DFT results

With TM, we obtain for a neutral Nb-on-Rh antisite in Nb2RhCo2 (P4/mbm) (30-atom cell, from the pure elements) (remark: doubtful: it includes the strain energy of another functional's geometry) a defect formation energy of 0.83 eV.
As measured, MnO2 (β, P42/mnm) has an electron affinity of 5.29 eV (pyrolytic, high vacuum after heat treatment). With r²SCAN, we obtain for the (001) surface of gamma-MnO2 (C2/m) (10.5 Å film) (remark: not the ground state) an electron affinity (EA) of 7.01 eV.
Calculations on RuRhNi2Cu8 (I4/mmm, no. 139) with DFT-LDA (remark: doubtful: it includes the strain energy of another functional's geometry) yield a heat of formation of 0.11 eV per atom.
Calculations on the Sc2RuPd (110) surface (P4/mmm, no. 123) (film thickness 9.1 Å) with r2SCAN+SOC yield a DOS near E_F (about ±0.2 eV) of 0.624 states/eV per atom.
Calculations on Sr substituting for Ba in Ba2Zn7In (C222) (1 in 6) with SG4 yield a DOS near E_F (about ±0.4 eV) of 0.577 states/eV per atom.
With GGA-PBEsol, we obtain for the (110) surface of CrRuIrGa (F-43m) (4.2 Å film) (remark: not the ground state) a maximum local spin moment of 0.000 μ_B and a near-E_F spin polarization of 6.81 %.
With r²SCAN, we obtain for the Nb2VWC3 (11-20) surface (R3m, no. 160) (film thickness 7.7 Å) a work function φ of 3.71 eV.
With HSE, we obtain for the tetragonal BaO2 (100) surface (film thickness 20.8 Å) an E_vac − E_VBM of 4.26 eV.
With HSEsol, we obtain for the (11-20) surface of KLi2LuSb2 (P-3m1) (9.2 Å film) an electron affinity (EA) of 2.39 eV.
Experimentally, MgSiO3 (phase not stated) has a static permittivity of 6 (ceramic, at 1 MHz). With GGA-PBEsol, we obtain for MgSiO3 (Cm, no. 8) an ε_s of 13.8.
With GGA-PBEsol, we obtain for Y3Fe4Ga4 (I-43m) an a of 7.251 Å, a theoretical density of 6.698 g/cc, a mean nearest-neighbour (NN) spacing of 2.501 Å and a minimum distance between any two atoms of 2.316 Å.
With HSE12s, we obtain for the Sr3InAlSi2 (010) surface (Imm2, no. 44) (film thickness 11.9 Å) a DOS near E_F (about ±0.2 eV) of 0.368 states/eV per atom.
With HSEsol, we obtain for Cd4HgSeTe4 (Imm2, no. 44) a computed E_gap of 0.90 eV.
Calculations on the SrMg2As2 (10-11) surface (P-3m1, no. 164) (film thickness 16.9 Å) with HSE yield a mean nearest-neighbour (NN) spacing of 2.756 Å, a slab thickness between the outermost nuclei of 14.94 Å and a minimum distance between any two atoms of 2.590 Å.
Calculations on the EuPdGe3 (100) surface (I4mm, no. 107) (film thickness 6.6 Å) with SevenNet-0 (machine-learned potential) yield an E_surf of 0.56 J/m².
When TiPt3 (Pm-3m) is measured, the work function is 5.02 eV (single crystal, (111) face, ultraviolet photoelectron spectroscopy). With optB86b-vdW, we obtain for the D024 TiPt3 (0001) surface (P63/mmc, no. 194) (film thickness 6.7 Å) a work function φ of 5.38 eV.